{"compound": "TiFeCl6 (titanium iron chloride)", "system": "isolated sheet", "method": "GGA-PBEsol", "largest atomic spin magnetic moment [μB]": 3.491}
{"compound": "GeCrTe3", "system": "isolated sheet, +1.2% biaxial strain in its plane", "method": "HSE", "largest atomic spin magnetic moment [μB]": 3.463}
{"compound": "PbFe2ZrO6 (lead iron zirconium oxide)", "space_group": "R3", "method": "GGA-PBE", "largest atomic spin magnetic moment [μB]": 3.913}
{"compound": "sodium iron trifluoride (NaFeF3)", "space_group": "Cmcm", "system": "spins alternating (110) planes", "method": "r²SCAN", "largest atomic spin magnetic moment [μB]": 3.477, "measured": "NaFeF3 (Pnma): ordered moment = 4.242 μB (for Fe, powder neutron diffraction)"}
{"compound": "La2FeAlO6", "space_group": "P4/mmm", "system": "at 4.5 GPa", "method": "RPBE", "remark": "doubtful", "largest atomic spin magnetic moment [μB]": 2.352}
{"compound": "cubic rubidium hexafluoromanganate(IV)", "system": "-1.6% biaxial strain in the (111) plane", "method": "r²SCAN", "largest atomic spin magnetic moment [μB]": 2.785}
{"compound": "cubic strontium nickel tungstate", "space_group": "Fm-3m", "method": "GGA-PBE", "largest atomic spin magnetic moment [μB]": 1.618, "measured": "Sr2NiWO6 (tetragonal B-site ordered double perovskite, I4/m): ordered moment = 1.9 μB (for Ni, 1.5 K, neutron powder diffraction)"}
{"compound": "LiCrRhO4", "space_group": "Imma", "method": "r²SCAN", "largest atomic spin magnetic moment [μB]": 2.760}
{"compound": "FeNiTi2O6 (iron nickel titanium oxide)", "space_group": "R3", "system": "+2% biaxial strain in the (0001) plane", "method": "GGA-PBE", "largest atomic spin magnetic moment [μB]": 3.664, "strain energy [meV per atom]": 8.356, "average of the two in-plane principal stresses (tension taken as positive) [GPa]": 6.656}
{"compound": "Tl4CoO3", "space_group": "C2/c", "method": "PBE+U", "largest atomic spin magnetic moment [μB]": 2.560}
{"compound": "Li4Cu2Mn2O7 (lithium copper manganese oxide)", "space_group": "C2/m", "method": "r²SCAN", "largest atomic spin magnetic moment [μB]": 3.570}
{"compound": "wurtzite manganese monoxide", "space_group": "P63mc", "system": "spins alternating (11-20) planes", "method": "GGA-PBEsol", "largest atomic spin magnetic moment [μB]": 4.018, "energy relative to the FM-initialized state [meV per Mn atom]": -417.6, "measured": "MnO (Fm-3m): ordered moment = 4.79 μB (for Mn)"}
{"compound": "La2CoCuSb4 (lanthanum cobalt copper antimonide)", "space_group": "P-4m2", "system": "+1.5% biaxial strain in the (001) plane", "method": "LDA", "remark": "doubtful", "largest atomic spin magnetic moment [μB]": 0.319}
{"compound": "Na2LiFeF6 (sodium lithium iron fluoride)", "space_group": "P21/c", "method": "PBE+U", "largest atomic spin magnetic moment [μB]": 4.420}
{"compound": "MnP-type iron arsenide", "space_group": "Pnma", "method": "LDA", "largest atomic spin magnetic moment [μB]": 1.132, "measured": "ordered moment = 0.5 μB (orthorhombic MnP-type, powder, for Fe, 12 K, neutron diffraction)"}
{"compound": "ordered Sr0.5Ba0.5RuO3", "space_group": "Fm-3m", "method": "r²SCAN", "remark": "doubtful", "largest atomic spin magnetic moment [μB]": 1.750}